First-principles data

compound  space group  system  theory  result  lab value
(213̄1) rhombohedral Ca₃GeTe₄ surface  R3m  -  r²SCAN+rVV10  surface energy 0.55 J/m2  -
orthorhombic Ga₃BO₆  Pnma  -  HSE06 hybrid DFT  theoretical band gap 4.92 eV  -
orthorhombic PaGdO₄  Pmmn  -  r2SCAN meta-GGA  formation energy -3.96 eV/atom  -
tetragonal Cu₂Ti₂GeSi  I4mm  -  r2SCAN meta-GGA  theoretical band gap 0.00 eV  -
orthorhombic Sn₂InTe₂Br  Cmcm  -  r²SCAN+rVV10  volume 31.4 Å³/atom  -
Sr23Si8XeO40  P4  -  r2SCAN meta-GGA  shear modulus 50 GPa; Young's modulus 123 GPa  -
trigonal SnLaAsO  P3̄m1  -  r²SCAN+rVV10  formation energy -1.98 eV/atom  -
monoclinic HfZn₁₂Sr₂₆O₄₀  Cm  -  r2SCAN meta-GGA  volume 15.1 Å³/atom  -
orthorhombic CuNa₂P  Cmcm  -  r2SCAN meta-GGA  formation energy -0.47 eV/atom  -
(112̄0) rhombohedral Ru₄HgPb₃O₁₄ surface  R3̄m  -  r2SCAN meta-GGA  surface energy 0.90 J/m2  -
Rb3Al3TiO8  Pnma  -  r²SCAN+rVV10  bulk modulus 55 GPa  -
sillimanite (Al2SiO5)  Pnma  -  Slack's formula on r²SCAN's elastic constants  lattice thermal conductivity at 300 K by Slack's formula 9.6 W/(m K)  thermal conductivity 10.8 W/(m K) (polycrystal, 97% dense, 308 K, steady-state)
(0001) rhombohedral IrRuF₆ surface  R3̄  slab: large  the study of adsorption in HSE06+D4 (starting from r²SCAN's structures)  adsorption energy of H by HSE06+D4 -0.93 eV  -
tetragonal HfGeTe  P4/nmm  -  r2SCAN meta-GGA  shear modulus 33 GPa; Young's modulus 78 GPa  -
monoclinic WZnCaO₅  C2/c  -  r2SCAN meta-GGA  formation energy -2.42 eV/atom  -
rhombohedral NiNaAsO₄  R3̄  -  r²SCAN+U  net magnetic moment 0.00 μB/atom  -